Simulation summary

According to LDA, Al2Ga3As5 in R3m has a ΔEf of -0.40 eV/atom. At the HSE06 level, a sheet of PbSn3O4 (remark: doubtful) shows an E_vac − E_VBM of 5.95 eV. According to r2SCAN, BaHfSn2O7 in Imma has a ΔEf of -2.51 eV/atom. According to PBEsol, TaMoC2 in P4/mmm has a Debye characteristic temperature from elastic data of 620.8 K. At the PET-OMat-S (machine-learned potential) level, VPt2Se4Te2 in C2/m shows a ΔEf of -0.38 eV/atom. At the PBE level, Fe3PtNi2 in P4/mmm shows a net magnetic moment μ of 1.63 μ_B/atom. At the PBEsol level, Na4Au3 in Cmmm (-0.5% biaxial strain in the (001) plane) shows a volume of 19.9 A^3/atom. According to AM05, bcc Ru has a near-Fermi-level density of states (DOS, window half-width ≈ 0.2 eV) of 1.969 states/eV per atom. At the PBE+D3(BJ) level, Al8Se5S3 in Cm shows a ΔEf of -0.75 eV/atom. At the LDA level, Cd3ZnS4 in Cm shows a calculated energy band gap of 1.10 eV. At the PBEsol level, MgZn5O6 in P3m1 (-3% uniaxial strain along [1-100]) shows a CBM effective mass of 0.17 m0. According to PBE, ScCu2GaO4 in P-3m1 (at 3 GPa) has a volume of 12.1 A^3/atom. At the PBEsol level, PdPtGeSi in Pm (at 2.5 GPa) shows a lattice parameter a of 5.658 angstrom, a length of lattice vector b of 3.556 angstrom, a unit-cell edge length c of 6.023 angstrom, a volumetric mass density of 11.02 g cm⁻³, a mean nearest-neighbour distance of 2.452 angstrom and a min. Ge–1NN distance of 2.475 angstrom. At the RPBE level, CaSnO3 in R-3 (+0.5% uniaxial strain along [0001]) shows a calculated min. direct gap of 3.587 eV. According to PBE+U, HgInNiO4 in Imma has a volume of 13.3 A^3/atom. According to PBEsol, TiNiSi4 in P4/mmm has a lowest zone-center optical phonon frequency (negative if imaginary) of 214.4 cm-1. At the PBE level, CoNiO2 in P2/m (+1.6% biaxial strain in the (100) plane) shows a volume of 9.5 A^3/atom. According to r2SCAN, GeSiO4 in P63 (at 9 GPa) has a CBM effective mass of 0.52 m0. According to GW (G0W0@PBE), cinnabar HgTe (at 2 GPa) has a calculated min. direct gap of 1.023 eV. In the lab, HgTe (zincblende, F-43m) at ambient pressure shows a band gap of 0.0 eV (298 K, zero-gap, direct). At the PET-OMat-S (machine-learned potential) level, Pb2WMoO8 in I-4 shows a second-order elastic constant C44 of 21.24 GPa, a polycrystalline Poisson's ratio ν (Hill average) of 0.344, a polycrystalline longitudinal sound velocity of 3.646 km s⁻¹, a polycrystalline shear wave velocity of 1.776 km s⁻¹ and a Debye characteristic temperature from elastic data of 237.6 K. According to r2SCAN, SnGeSi in P3m1 (-1% uniaxial strain along [11-20]) has an average strain perpendicular to the loading direction of 0.214 %. According to PET-OMat-S (machine-learned potential), BaSrZr2O6 in Fm-3m has an incompressibility of 150 GPa. According to PET-OMat-S (machine-learned potential), γ-Ca2SiO4 in Pnma (+2% biaxial strain in the (100) plane, other dimensions held) has an E(ε) − E(0) of 7.515 meV per atom and a mean in-plane stress (negative in compression) of 4.054 GPa. At the GW (G0W0@PBE) level, KLaTi2O6 in Amm2 shows a calculated energy band gap of 3.52 eV. According to r2SCAN, NiO in Fm-3m (+2% biaxial strain in the (001) plane) (remark: not the ground state) has a largest atomic spin magnetic moment of 1.696 μ_B. In experiments on unstrained NiO (Fm-3m), the ordered moment is 2.2 μB (for Ni, 300 K, magnetic X-ray scattering). At the PBE level, TbMn6P4 in P-6m2 shows a ΔEf of -0.70 eV/atom. At the PBE level, Hf9Ru4Ni in P63/mmc shows a lattice parameter a of 8.400 angstrom and a unit-cell edge length c of 8.642 angstrom. According to PBE, a sheet of BiIn2SbTe6 has a lattice parameter a of 4.335 angstrom, a length of lattice vector b of 7.475 angstrom, a mean nearest-neighbour distance of 2.997 angstrom, a thickness between the outermost atoms of 7.317 angstrom, a min. Sb–1NN distance of 2.964 angstrom and a d_max from Sb to its first coordination shell of 3.259 angstrom. According to PBE, Co3Ag2Cu in P3m1 (+1.6% biaxial strain in the (0001) plane, other dimensions held) has a mean nearest-neighbour distance of 2.582 angstrom, a min. Ag–1NN distance of 2.715 angstrom and a d_max from Ag to its first coordination shell of 2.821 angstrom. At the HSE06+D3(BJ) level, Li2TaSbO6 in R3 shows a calculated min. direct gap of 4.978 eV. According to r2SCAN, Cd3ZnTe2Se2 in Amm2 (-1.2% uniaxial strain along [001]) has a calculated min. direct gap of 0.930 eV. According to PBEsol, Tl2BiSbS4 in C2/m (+1.5% shear strain between [100] and [010]) has an E(ε) − E(0) of 0.678 meV per atom and a shear stress component of 0.570 GPa.